First-principles data

We ran SevenNet-0 (machine-learned potential) on Sr2ZrRuO6 [P4/mmm] and found that its second-order elastic constant C44 is 53.99 GPa, its Poisson's ratio (Voigt–Reuss–Hill average) is 0.310, its vL (polycrystal) is 6.588 km s⁻¹, its S-wave velocity of the polycrystalline material is 3.458 km s⁻¹ and its Debye temperature from elastic constants is 480.8 K.
When K2MnVF8 [P2/c] is calculated with DFT (r2SCAN), the magnetic moment is 0.50 μB/atom.
We ran rigid-ion Morse (force field) on tetragonal perovskite BTO (+2.4% uniaxial deformation along [110]) (remark: doubtful) and found that its cell volume per atom is 13.0 A^3/atom. When unstrained BaTiO3 (P4mm) is measured, the volume is 12.81 Å³/atom (298 K, diffraction).
We ran PBE0 on rutile TiO2 [P42/mnm] (at 4.5 GPa) and found that its calculated bandgap energy is 4.10 eV. Experimentally, TiO2 (rutile, P42/mnm) at ambient pressure has a band gap of 3.05 eV (approximate).
We ran DFT (PBE) on BaNi5Sb3 [Cmcm] and found that its E_f is -0.37 eV per atom.
We ran optB88-vdW on CaLuScTe2Se2 [P2/m] and found that its hole effective mass (harmonic mean over directions) is 0.276 mₑ.
We ran DFT (PBE) on FeNi4 [C2/m] (-0.8% uniaxial deformation along [100]) and found that its a is 8.230 Å, its lattice constant b is 2.492 Å, its cell parameter along the c axis is 6.132 Å, its density is 8.772 g/cm³, its mean nearest-neighbour distance is 2.475 Å and its min. Fe–1NN distance is 2.476 Å. Experiment gives unstrained Fe0.2Ni0.8 (alloy, fcc, Fm-3m) a density of 8.65 g/cm³ (298 K).
We ran DFT (PBEsol) on Ge9Si [R3m] and found that its cell volume per atom is 23.4 A^3/atom.
When Ge3Si3N8 [C2] (+1.5% shear deformation between [010] and [001]) is calculated with HSE06@PBE, the calculated min. direct gap is 4.811 eV.
When an ultrathin sheet of In2SeS is calculated with HSE06@PBE (remark: doubtful), the ionization energy is 6.73 eV.
When HfTi7Si8 [Cm] (-0.8% uniaxial strain along [010]) is calculated with DFT (LDA), the calculated bandgap energy is 0.00 eV.
We ran DFT (PBE) on WGeSi [I4mm] and found that its average DOS within approximately ±0.2 eV of the Fermi level is 0.177 states/eV per atom, its Fermi velocity averaged over the Fermi surface is 4.725 10⁵ m/s, its G_Hill is 154.9 GPa, its Young's modulus (Voigt–Reuss–Hill average) is 366.8 GPa, its second-order elastic constant C11 is 357.8 GPa and its second-order elastic constant C12 is 122.3 GPa.
When Sn3S2Se [P-3m1] is calculated with DFT (PBEsol), the cell volume per atom is 24.5 A^3/atom.
We ran GFN1-xTB (tight binding) on In3PAs2 [P3m1] (uniaxial strain ∥ [0001]: +2%, transverse dimensions constant) (remark: without LO-TO splitting) and found that its highest Γ-point phonon frequency is 319 cm⁻¹.
When Nb3MoRu4 [Pmmm] (at 10 gigapascals) is calculated with DFT (PBEsol), the average DOS within approximately ±0.2 eV of the Fermi level is 1.241 states/eV per atom.
When SnGeSi [Imma] is calculated with DFT (PBEsol), the E_f is 0.11 eV per atom.
We ran MACE-MPA-0 (machine-learned potential) on WC-type niobium nitride (at 12 gigapascals) and found that its cell volume per atom is 10.6 A^3/atom. Experiment gives NbN (P-6m2) at ambient pressure a volume of 10.44 Å³/atom (diffraction).
We ran PET-OMat-S (machine-learned potential) on SrMnSO2 [P4/mmm] (remark: not the ground state; without LO-TO splitting) and found that its highest Γ-point phonon frequency is 364 cm⁻¹.
We ran RPBE on BaPbTi2O6 [Pmm2] (using the BaPbZr2O6 cell parameters) and found that its calculated min. direct gap is 1.959 eV.
We ran DFT (r2SCAN) on YGa2 [P6/mmm] (+1.5% uniaxial deformation along [0001]) and found that its avg. transverse strain εT is -0.160 %.
We ran DFT (PBE) on Ni3Al2 [P4/mmm] (+2.25% biaxial strain parallel to (001), zero out-of-plane strain) and found that its magnetic moment is 0.02 μB/atom.
When cubic CsSnCl3 [Pm-3m] is calculated with PBE+SOC, the B0 is 23 GPa.
When Mg5ZnO6 [Cmmm] (at 8 gigapascals) is calculated with SevenNet-0 (machine-learned potential), the cell volume per atom is 9.3 A^3/atom.
We ran DFT (PBEsol) on rock-salt scandium nitride (using the HfN cell parameters) and found that its average DOS within approximately ±0.2 eV of the Fermi level is 0.029 states/eV per atom, its G_Hill is 161.3 GPa, its Young's modulus (Voigt–Reuss–Hill average) is 382.8 GPa, its second-order elastic constant C11 is 405.8 GPa, its second-order elastic constant C12 is 102.7 GPa and its second-order elastic constant C44 is 168.1 GPa.